First-principles data

Task: estimate the PBE result for ScAl₃N₄ (Pm-3m) (pressurized to 8 GPa).
Answer: lowest ω_opt(Γ) (< 0 if imaginary) 259.4 1/cm, ⟨ε_∞⟩ 6.507, mean long-wavelength refractive index 2.551 and birefringence Δn (n_e − n_o) 0.000

Task: estimate the PET-MAD-S 1.6 (machine-learned potential) result for Ga₂AlN₂Sb (Imm2) (remark: doubtful: it relaxed to a cell whose proportions differ from the given one's by over 8%).
Answer: lowest ω_opt(Γ) (< 0 if imaginary) 50.04 1/cm

Q: What does PBEsol give for alpha-LiBi (uniaxial [100] strain of +0.8%) (remark: doubtful: the k-mesh, or the interpolation on it, may be too coarse)?
A: The lowest ω_opt(Γ) (< 0 if imaginary) is 180.7 1/cm.

Q: What does PBEsol give for KGaHg2 (F-43m) (on the lattice of KIn2Ga)?
A: The lowest ω_opt(Γ) (< 0 if imaginary) is 52.56 1/cm.

Q: What does PET-OMAD-S (machine-learned potential) give for MoZr₂TiSi₈ (Amm2)?
A: The lowest ω_opt(Γ) (< 0 if imaginary) is 119.2 1/cm.

Task: estimate the PET-OMat-S (machine-learned potential) result for Ta2C (R-3m).
Answer: lowest ω_opt(Γ) (< 0 if imaginary) 127.4 1/cm

Q: What does PBE+D3(BJ) give for HfSSe (P3m1) (+2.25% [1-100]/[0001] shear strain)?
A: The lowest ω_opt(Γ) (< 0 if imaginary) is 110.2 1/cm.

Q: What does PET-OMat-S (machine-learned potential) give for InBi (indium bismuthide) (P4/nmm) (uniaxial [001] strain of +1.2%)?
A: The lowest ω_opt(Γ) (< 0 if imaginary) is 31.60 1/cm.

Q: What does r²SCAN give for cristobalite-like boron phosphate (uniaxial [110] strain of -0.5%)?
A: The lowest ω_opt(Γ) (< 0 if imaginary) is 239.2 1/cm, the ⟨ε_∞⟩ is 2.534 and the mean long-wavelength refractive index is 1.592.
When unstrained BPO4 (high-cristobalite type, I-4) is measured, the refractive index is 1.597 (at 589 nm, mean index). When unstrained BPO4 (tetragonal I-4) is measured, the electronic permittivity is 2.7 (single crystal, in the basal plane, 300 K, FTIR reflectivity).

Task: estimate the SevenNet-l3i5 (machine-learned potential) result for Cd3Zn2S5 (I4/mmm) (on the lattice of Mg3Zn2S5).
Answer: lowest ω_opt(Γ) (< 0 if imaginary) -40.77 1/cm

Task: estimate the MACE-MPA-0 (machine-learned potential) result for 4H-SiC (P63mc) (+2.4% uniaxial strain along [1-100]).
Answer: lowest ω_opt(Γ) (< 0 if imaginary) 185.7 1/cm

Q: What does PBEsol give for GaAl₂AsSb₂ (Cm)?
A: The lowest ω_opt(Γ) (< 0 if imaginary) is 59.05 1/cm.

Q: What does PET-OMAD-S (machine-learned potential) give for Mg₂AsH (P4/mmm)?
A: The lowest ω_opt(Γ) (< 0 if imaginary) is 98.07 1/cm.

Task: estimate the SevenNet-l3i5 (machine-learned potential) result for Li₂Hg₂Sn₂Sb₃As (Fmm2).
Answer: lowest ω_opt(Γ) (< 0 if imaginary) -38.35 1/cm

Q: What does r²SCAN give for a 2D form of MgI₂ (magnesium iodide)?
A: The lowest ω_opt(Γ) (< 0 if imaginary) is 39.48 1/cm.

Q: What does Tersoff (force field) give for zinc-blende SiGe (F-43m) (-0.8% biaxial strain in the (110) plane)?
A: The lowest ω_opt(Γ) (< 0 if imaginary) is 449.2 1/cm.